Within r²SCAN, CdMgSTe (space group #25) is found to have a lowest optical phonon at the zone centre (negative if imaginary) of 54.72 cm⁻¹, a mean electronic relative permittivity of 5.418 and a long-wavelength refractive index (mean over directions) of 2.328.
TiPt2SSe5 (space group P3m1) was studied in HSE06+D3(BJ) (remark: doubtful), where its theoretical band gap equals 0.3 eV.
Within GGA-PBEsol, HgF2 (space group #225) is found to have a volume of 14 Å³/atom. Experimentally, it has a volume of 14.17 Å³/atom (diffraction).
GaAlS3 (space group #9) (+1% uniaxial strain along [001]) was studied in GGA-PBEsol, where its energy relative to the unstrained cell equals 0.523 meV/atom and its uniaxial stress, positive in tension equals 0.788 GPa.
NaCaCoH6 (space group F-43m) was studied in SCAN0, where its theoretical smallest direct gap equals 6.046 eV.
K2CaSnO4 (space group #10) was studied in optB88-vdW, where its mean electron mass equals 0.35 m_e.
In2GaAlP4 (space group #156) was studied in GGA-PBEsol, where its energy of formation equals -0.3 eV/atom.
Ca2PtAuP2 (space group #38) was studied in HSEsol, where its theoretical band gap equals 0.0 eV.
MgSnO3 (space group P21/m) (on the lattice of MgGeO3) was studied in QSGW, where its theoretical band gap equals 5.0 eV. Experimentally, MgSnO3 (phase not stated) has an optical gap of 3.38 eV (film, direct allowed, spray-deposited from 1:1 Mg:Sn solution, annealed at 500 C, Tauc plot).
Within r²SCAN, BaMgSe2 (space group Cmcm) is found to have a mean electron mass of 0.46 m_e.
Sr3La3P3Te2Se (space group #8) was studied in r²SCAN, where its density equals 4.859 g/cm³, its mean distance to the nearest neighbour equals 3.066 Å, its lattice constant a equals 7.692 Å, its lattice constant b equals 13.32 Å, its lattice constant c equals 7.816 Å and its β of the conventional cell equals 109.1 °.
RbH (space group #194) (on the lattice of CsH) was studied in r²SCAN (remark: without LO-TO splitting), where its top optical phonon equals 686 cm-1.
Within MACE-MPA-0 (machine-learned potential), CoCuTi2 (space group #44) is found to have a lowest optical phonon at the zone centre (negative if imaginary) of 54.16 cm⁻¹.
Within SevenNet-l3i5 (machine-learned potential), C40 VSi2 (space group P6222) (remark: without LO-TO splitting) is found to have a top optical phonon of 397 cm-1.
MgY2Ag (space group #123) was studied in r2SCAN+SOC, where its energy of formation equals -0.2 eV/atom.
Within GGA-PBEsol, AuSbSn (space group #216) is found to have a bulk modulus of 79 GPa.
Sr3SiO5 (space group P-43m) was studied in GGA-PBEsol, where its mean electron mass equals 0.40 m_e.
Within r²SCAN, MgZnCdSe2Te (space group #1) is found to have a shear modulus (Hill average) of 18.81 GPa, a Young's modulus (Hill average) of 50.12 GPa, a highest zone-centre vibration of the computed cell of 284.9 cm⁻¹, an energy of mixing from MgZn2Se2Te and MgCd2Se2Te in the Cm structure of 2.017 meV/atom, a Poisson's ratio (Hill average) of 0.332 and a longitudinal speed of sound in a polycrystal of 3.931 km/s.
Rb2RuO2Cl4 (space group #139) was studied in r²SCAN, where its mean electronic relative permittivity equals 2.881 and its long-wavelength refractive index (mean over directions) equals 1.697.
Within LAK, LiAgGa2S4 (space group #121) is found to have an energy of formation of -1.0 eV/atom.
Within HISS, Cd6HgSe3Te4 (space group R3m) is found to have a theoretical smallest direct gap of 1.067 eV and a hole mass (harmonic mean over directions) of 0.258 m_e.
Within HSE, Gd3GaO6 (space group #8) is found to have a net moment of 2.1 μB/atom.
Within r²SCAN, CdSnBiSb (space group Cm) is found to have a lattice constant a of 8.175 Å, a lattice constant b of 4.732 Å, a lattice constant c of 8.091 Å, a density of 6.330 g/cm³, a mean distance to the nearest neighbour of 2.852 Å and a mean distance from Bi to its 4 nearest neighbours of 2.834 Å.
Within r²SCAN, ScInZnSe3 (space group Cmcm) (+1% biaxial strain in the (010) plane) is found to have an energy relative to the unstrained cell of 1.327 meV/atom and a mean in-plane stress, positive in tension of 0.841 GPa.
InSeS (space group #14) was studied in PET-MAD-S 1.6 (machine-learned potential), where its energy of formation equals -0.5 eV/atom.
Within GGA-PBEsol, In4NSb3 (space group #25) is found to have a density of states within about 0.4 eV of the Fermi level of 0.199 states/eV per atom and a highest zone-centre vibration of the computed cell of 464.8 cm⁻¹.
Within SOGGA, Ca2AuBi (space group #225) is found to have a lowest optical phonon at the zone centre (negative if imaginary) of 37.08 cm⁻¹.
CsKRb2Li4Te4 (space group I4mm) (-0.75% biaxial strain in the (001) plane) was studied in r²SCAN, where its static permittivity equals 8.
Within HSE12s, GaAlP2 (space group R3m) is found to have a volume of 20 Å³/atom.
Nb2BAs (space group P63/mmc) was studied in HSE, where its lowest optical phonon at the zone centre (negative if imaginary) equals 130.8 cm⁻¹.
Within GGA-PBEsol, Mg3Co2Cu (space group #65) is found to have a theoretical band gap of 0.0 eV.
Mg2TeO5 (space group #63) was studied in rMS-RPBEl, where its mean electron mass equals 0.46 m_e.